Computed values

- InSn$_{3}$C$_{3}$N [Pm]: HSE06 hybrid DFT density 6.859 g/cm3, average nearest-neighbor distance ⟨d$_{NN}$⟩ 2.153 angstrom, unit-cell parameter a 5.783 angstrom, cell parameter along the b axis 3.551 angstrom, c-axis length 6.143 angstrom, β (conventional cell) 90.10 °
- CdZn$_{4}$Se$_{5}$ [R3m], -2.25% biaxial strain in the (0001) plane: vdW-DF2 calculated smallest direct gap 0.314 eV [experiment: Cd0.2Zn0.8Se (alloy, zincblende, F-43m): band gap = 2.37 eV (film, 300 K, spectroscopic ellipsometry)]
- NaSbSSe [R3m]: GGA-PBEsol bulk modulus B$_{0}$ 42 GPa
- Cu2SiSe3 [Imm2]: r2SCAN-L (remark: doubtful: it includes the strain energy of another functional's geometry) ΔH$_{f}$ -0.29 eV atom⁻¹
- Mg$_{3}$SnO [Pm-3m]: r2SCAN0 cell volume per atom 16.2 A^3/atom
- Hf$_{2}$Ti$_{2}$Se$_{3}$S$_{5}$ [P1]: HISS electron effective mass m* 0.59 m0
- beta-ZnMoO$_{4}$, +3% uniaxial strain along [001], other dimensions held: GGA-PBEsol frequency of the lowest Γ-point optical mode (negative values denote imaginary frequencies) 74.38 1/cm
- MgLu2N [P63/mmc]: TASK DOS within ~0.2 eV of E$_{F}$ 0.733 states/eV per atom
- BaBi$_{2}$S$_{3}$O$_{3}$ [Cm]: HISS calculated E$_{gap}$ 1.53 eV
- TlAu2Sb [Pm]: r2SCAN+D3(BJ) (remark: doubtful: it includes the strain energy of another functional's geometry) ΔH$_{f}$ -0.01 eV atom⁻¹
- antiperovskite Sc$_{3}$InN [Pm-3m]: r2SCAN meta-GGA DOS within ~0.2 eV of E$_{F}$ 0.475 states/eV per atom, direction-averaged Drude plasma frequency 2.967 eV, ρ × λ (directional average) 19.89 10⁻¹⁶ Ω m²
- AuCu [Pmma]: r2SCAN meta-GGA (remark: doubtful: two programs disagree under PBEsol) density 14.90 g/cm3 [experiment: AuCu (tetra-auricupride, P4/mmm): density = 15.03 g/cm³]
- ZrTiNi$_{2}$Ge$_{4}$ [P4mm]: HISS single-crystal elastic constant C33 210.7 GPa, single-crystal elastic constant C44 92.90 GPa, VRH Poisson's ratio 0.262, longitudinal sound velocity v$_{l}$ (polycrystalline) 5.680 km/s, transverse sound velocity v$_{t}$ of the polycrystalline aggregate 3.225 km/s, elastic Debye temperature θ$_{D}$ 432.5 K
- MgZnAl [Imma]: PET-OMAD-S (machine-learned potential) Hill-averaged shear modulus G$_{H}$ 22.58 GPa, modulus of elasticity (Hill average) 60.81 GPa, VRH Poisson's ratio 0.346, longitudinal sound velocity v$_{l}$ (polycrystalline) 5.049 km/s, transverse sound velocity v$_{t}$ of the polycrystalline aggregate 2.449 km/s, elastic Debye temperature θ$_{D}$ 317.7 K
- CdHg$_{5}$Te$_{6}$ [P31m]: SevenNet-l3i5 (machine-learned potential) transverse sound velocity v$_{t}$ of the polycrystalline aggregate 1.274 km/s, elastic Debye temperature θ$_{D}$ 128.0 K
- YVOSe$_{2}$ [C2/m], at 5 GPa: HISS cell volume per atom 17.1 A^3/atom
- Na$_{2}$LaBiS$_{4}$ [P2/m], +1.5% uniaxial strain along [100], other dimensions held: optB86b-vdW calculated smallest direct gap 2.148 eV
- Rb$_{2}$S [P4$_{2}$/mnm]: DD-r2SCANH calculated smallest direct gap 3.269 eV
- FeNi$_{2}$HgN [P4/mmm]: r2SCAN meta-GGA cell volume per atom 11.7 A^3/atom
- Ca$_{2}$Rh$_{2}$Zn [Immm]: BLYP frequency of the lowest Γ-point optical mode (negative values denote imaginary frequencies) 96.07 1/cm
- CuC$_{2}$NH$_{2}$Br [P-1], +2.4% biaxial strain in the (010) plane, other dimensions held: r2SCAN+D3(BJ) frequency of the lowest Γ-point optical mode (negative values denote imaginary frequencies) 39.84 1/cm
- Ga$_{4}$Sn [C2/m]: r2SCAN meta-GGA cell volume per atom 21.2 A^3/atom
- CaCoSn [P4/nmm]: r2SCAN meta-GGA density 5.203 g/cm3, average nearest-neighbor distance ⟨d$_{NN}$⟩ 2.779 angstrom, unit-cell parameter a 4.538 angstrom, c-axis length 6.748 angstrom, average distance from the Co site to its 4 nearest neighbors 2.627 angstrom
- InGaAsP [P-4m2], -1.5% uniaxial strain along [001]: HSE06 hybrid DFT unit-cell parameter a 4.105 angstrom, c-axis length 11.46 angstrom, density 4.998 g/cm3, average nearest-neighbor distance ⟨d$_{NN}$⟩ 2.475 angstrom, minimum first-shell coordination distance d$_{min}$ of P 2.414 angstrom, maximum distance from P to its first-shell neighbors 2.541 angstrom
- GeH3Cl [Cmc21]: DFT-LDA cell volume per atom 13.7 A^3/atom
- MnRuNiAl [F-43m], +2.25% uniaxial strain along [001]: SCAN+rVV10 cell volume per atom 12.5 A^3/atom
- Ba2MgAu [Amm2]: mBEEF cell volume per atom 39.2 A^3/atom
- PdAg$_{3}$ [Pm-3m]: WC calculated E$_{gap}$ 0.00 eV
- Al2CO [I-42d], -2% uniaxial strain along [100]: GGA-PBEsol calculated smallest direct gap 2.064 eV
- Ta$_{2}$Nb [P4/nmm]: PET-OMat-S (machine-learned potential) ΔH$_{f}$ 0.00 eV atom⁻¹
- TiNbAlN [P-6m2]: GGA-PBEsol frequency of the lowest Γ-point optical mode (negative values denote imaginary frequencies) 89.82 1/cm, phonon-limited basal-plane resistivity at 300 K 17.81 uOhm cm, phonon contribution to the c-axis resistivity at 300 K 60.54 uOhm cm, electron-phonon coupling parameter 0.359, electron MFP at 300 K 6.090 nm
- PtGeS [P2$_{1}$3]: GAM cell volume per atom 18.3 A^3/atom